In experiments on Ga (Cmce), a = 4.523, b = 7.661, c = 4.524 Å (diffraction, on the paper's own axes).
Q: What does GGA-PBEsol give for Ga-I (remark: doubtful)?
A: The lattice constant b is 7.645 Å.

Task: estimate the PBE+D3(BJ) result for AgGaSSe (No. 6) (-1.5% biaxial strain in the (010) plane).
Answer: lattice constant b 3.840 Å, lattice constant c 10.25 Å, density 6.434 g/cm³, mean distance to the nearest neighbour 2.516 Å, shortest distance from Ag to its first shell of neighbours 2.489 Å and strain normal to the (010) plane 1.420 %

Q: What does GGA-PBEsol give for BaCrSTe (No. 25)?
A: The lattice constant b is 5.137 Å, the lattice constant c is 9.666 Å, the density is 5.216 g/cm³ and the mean distance to the nearest neighbour is 2.670 Å.

Q: What does PBE+D3(BJ) give for Sn₂CdO₃ (No. 35) (remark: doubtful)?
A: The lattice constant b is 16.33 Å.

Task: estimate the GGA-PBEsol result for Si₂GeO₆ (No. 21) (at 10 GPa) (remark: doubtful).
Answer: lattice constant b 8.545 Å, lattice constant c 5.655 Å and longest distance from O to its first shell of neighbours 1.709 Å

Q: What does GGA-PBE give for Cr₂WMoN₄ (No. 8) (+1.2% biaxial strain in the (100) plane)?
A: The lattice constant b is 2.830 Å, the lattice constant c is 4.900 Å and the density is 9.702 g/cm³.

Q: What does GGA-PBEsol give for NaLiC2 (Imm2)?
A: The lattice constant b is 5.082 Å, the lattice constant c is 5.920 Å, the density is 1.496 g/cm³ and the mean distance to the nearest neighbour is 1.820 Å.

Task: estimate the GGA-PBE result for InGaSeTe (No. 69) (+1.2% uniaxial strain along [100]) (remark: doubtful).
Answer: lattice constant b 11.71 Å

When PtSn4 (orthorhombic PtSn4, Ccce) is measured, a = 6.418, b = 11.366, c = 6.384 Å (Ccce setting, diffraction refinement, on the paper's own axes).
Task: estimate the r²SCAN result for PtSn₄ (No. 68) (+1.5% uniaxial strain along [001]).
Answer: lattice constant b 11.43 Å, density 9.227 g/cm³, mean distance to the nearest neighbour 2.802 Å, shortest distance from Sn to its first shell of neighbours 2.802 Å, longest distance from Sn to its first shell of neighbours 2.828 Å and mean transverse strain -0.319 %

Task: estimate the GGA-PBEsol result for an ultrathin sheet of SnO (+2% uniaxial strain in its plane, at right angles to a shortest lattice vector) (remark: doubtful).
Answer: lattice constant b 3.846 Å

Task: estimate the GGA-PBE result for Rb₂SnBr₃I₃ (No. 42) (remark: doubtful).
Answer: lattice constant b 11.61 Å

Q: What does GGA-PBE give for an ultrathin sheet of Pb₂SSe (remark: doubtful)?
A: The lattice constant b is 4.371 Å.

Task: estimate the GGA-PBE result for Pd2Ni3 (C2/m) (no spin).
Answer: lattice constant b 2.684 Å, lattice constant c 6.447 Å, density 10.15 g/cm³ and mean distance to the nearest neighbour 2.535 Å

Q: What does rVV10 give for InCuS (No. 28) (remark: doubtful)?
A: The lattice constant b is 4.216 Å and the lattice constant c is 9.978 Å.

Task: estimate the GGA-PBEsol result for Ta₅TiC₆ (No. 65) (-0.75% uniaxial strain along [100]) (remark: doubtful: the k-mesh, or the interpolation on it, may be too coarse).
Answer: lattice constant b 13.25 Å, shortest distance from Ta to its first shell of neighbours 2.184 Å and longest distance from Ta to its first shell of neighbours 2.251 Å

Task: estimate the GGA-PBE result for CsRbCl₈ (No. 7) (-0.75% biaxial strain in the (100) plane).
Answer: lattice constant b 7.517 Å, density 2.453 g/cm³, mean distance to the nearest neighbour 2.486 Å and shortest distance from Cs to its first shell of neighbours 3.496 Å